Calculated properties

[LDA] α-SnO: volume = 16.9 Å³ per atom; vs experimental value: volume 17.46 Å³/atom (diffraction)